Simulation summary

Calculations on ZrMoO4F2 (space group Pmmm, no. 47) with GGA-PBE yield a density of states within about 0.2 eV of the Fermi level of 0.235 states/eV per atom.
Calculations on LuGaO3 (space group P63/mmc) (-0.5% biaxial strain in the (0001) plane) with PBEsol+D3(BJ) yield a volume of 11.7 Å³/atom.
Calculations on Ca2ZnO2Cl2 (space group I4/mmm, no. 139) with LDA yield a calculated band gap of 1.95 eV.
With MACE-MPA-0 (machine-learned potential), we obtain for Pt3RhAl4 intermetallic (space group R3, no. 146) a bulk modulus of 185 GPa.
Calculations on Ti2CoCu intermetallic (space group P4/mmm, no. 123) with r²SCAN yield a net magnetic moment of 0.01 μB/atom.
With SevenNet-0+D3(BJ) (machine-learned potential), we obtain for scandium yttrium aluminum oxide (ScYAl2O6) (space group I-42m, no. 121) a formation energy of -3.33 eV/atom.
Calculations on BeZn2S2Se (space group P3m1, no. 156) with PET-OMAD-S (machine-learned potential) yield a lowest optical phonon at the zone centre (negative if imaginary) of 54.78 cm⁻¹.
With GFN1-xTB (tight binding), we obtain for In4PAs3 (space group Cmm2, no. 35) (biaxially strained by +1.2% in the (100) plane) (remark: without LO-TO splitting) a highest zone-center phonon frequency of 324 cm-1.
With LDA, we obtain for MoSSe (space group P-6m2, no. 187) a calculated band gap of 0.65 eV. Measurements on MoSSe (Janus 1H monolayer, P3m1) find an optical gap of 1.75 eV (monolayer, 77 K, photoluminescence).
With GGA-PBE, we obtain for LiPb2O6I (space group Fm-3m, no. 225) ((111) plane strained biaxially by +3%, remaining dimensions unchanged) a mean distance to the nearest neighbour of 2.106 Å, a shortest distance from O to its first shell of neighbours of 1.914 Å and a longest distance from O to its first shell of neighbours of 2.209 Å.
Calculations on PbSi2N4 (space group I-42d, no. 122) (at the lattice parameters of GeSi2N4) with HSE06@PBE yield a calculated smallest direct gap of 3.085 eV.
Calculations on magnesium zinc aluminum nitride (Mg3Zn3Al4N8) (space group C2, no. 5) (-1.5% uniaxial strain parallel to [010]) with r²SCAN yield an energy relative to the unstrained cell of 1.634 meV/atom and a uniaxial stress, positive in tension of -3.099 GPa.
With GFN1-xTB (tight binding), we obtain for fluorite-type CoSi2 (-3% uniaxial strain parallel to [111]) a volume of 13.6 Å³/atom. In experiments on unstrained CoSi2 (Fm-3m), the volume is 12.87 Å³/atom (diffraction).
Calculations on clinoenstatite-type MgGeO3 with HSE06@PBE yield a calculated band gap of 4.50 eV. Measurements on MgGeO3 (Pbca) find an optical gap of 5.68 eV (polycrystal, 295 K, diffuse reflectance).
With WC, we obtain for β-NiZn (space group Pm-3m) a density of states within about 0.2 eV of the Fermi level of 0.568 states/eV per atom and a mean Fermi velocity of 4.605 10⁵ m/s.
Calculations on InAl3Sb4 (space group Amm2) with PET-MAD-S 1.6 (machine-learned potential) yield a lowest optical phonon at the zone centre (negative if imaginary) of 33.81 cm⁻¹.
With r²SCAN, we obtain for WNbSSe3 (space group P3m1, no. 156) a density of states within about 0.2 eV of the Fermi level of 0.506 states/eV per atom.
With GGA-PBEsol, we obtain for magnesium zinc fluoride (Mg3ZnF8) (space group Cmmm, no. 65) a volume of 11.1 Å³/atom.
Calculations on magnesium zinc oxide (MgZnO2) (space group Pmc2_1, no. 26) with r2SCAN+D3(BJ) yield a volume of 11.7 Å³/atom.
With r²SCAN, we obtain for PbGe4Si7 (space group Cm, no. 8) a volume of 22.3 Å³/atom.
Calculations on Mn2FeNi intermetallic (space group P4mm, no. 99) (+1.5% uniaxial strain parallel to [100]) with GGA-PBEsol (remark: doubtful) yield a lattice constant c of 6.955 Å, a density of 8.791 g/cm³, a mean distance to the nearest neighbour of 2.443 Å, a shortest distance from Fe to its first shell of neighbours of 2.446 Å, a longest distance from Fe to its first shell of neighbours of 2.486 Å and a mean transverse strain of -0.289 %.
With rVV10, we obtain for AuH4CoO4 (space group P-1, no. 2) a volume of 10.0 Å³/atom.
With GFN1-xTB (tight binding), we obtain for CSi5 (space group I-4m2, no. 119) (shear strain of +2.25% between the [100] and [001] directions) a density of states within about 0.2 eV of the Fermi level of 0.048 states/eV per atom, an energy relative to the unstrained cell of 2.048 meV/atom and a shear stress of 1.629 GPa.
With revPBE, we obtain for copper selenide (Cu2Se) (space group Pn-3m, no. 224) (under 4.5 GPa pressure) a calculated smallest direct gap of 1.634 eV. Experiment gives Cu2Se (α, Fm-3m) at ambient pressure a band gap of 1.25 eV.
Calculations on strontium zirconium titanium oxide (Sr2ZrTiO6) (space group I4/m, no. 87) ((110) plane strained biaxially by +3%, remaining dimensions unchanged) with GGA-PBE yield a mean distance to the nearest neighbour of 2.160 Å, a shortest distance from Zr to its first shell of neighbours of 2.102 Å and a longest distance from Zr to its first shell of neighbours of 2.149 Å.
With GGA-PBEsol, we obtain for ruthenium cobalt nickel silicide (RuCo2NiSi8) (space group C2/m, no. 12) (biaxially strained by +2% in the (100) plane) a volume of 13.4 Å³/atom.
With LDA, we obtain for LiInSeTe (space group I212121) a hole mass (harmonic mean over directions) of 0.358 m_e.
Calculations on CdZnO2 (space group P3m1) (+4.5% biaxial strain in the (0001) plane) with r²SCAN yield an energy relative to the unstrained cell of 21.44 meV/atom and a mean in-plane stress, positive in tension of 5.035 GPa.
With PET-OMat-S (machine-learned potential), we obtain for NdGeSi (space group Imma, no. 74) (biaxially strained by -1.5% in the (001) plane) (remark: doubtful: it relaxed to a cell whose proportions differ from the given one's by over 8%) a volume of 21.8 Å³/atom.
Calculations on strontium aluminum zirconium oxide (SrAl2ZrO6) (space group R32, no. 155) with GGA-PBEsol yield a volume of 10.1 Å³/atom.
Calculations on MnFeCo2 intermetallic (space group Cmm2, no. 35) with revPBE yield a net magnetic moment of 1.93 μB/atom.
Calculations on TiO2 (space group Fd-3m) (-0.75% biaxial strain in the (110) plane) with GGA-PBE (remark: doubtful) yield a hole mass (harmonic mean over directions) of 1.229 m_e. In the lab, unstrained TiO2 (anatase, I41/amd) shows a hole mass of 0.8 m_e (298 K).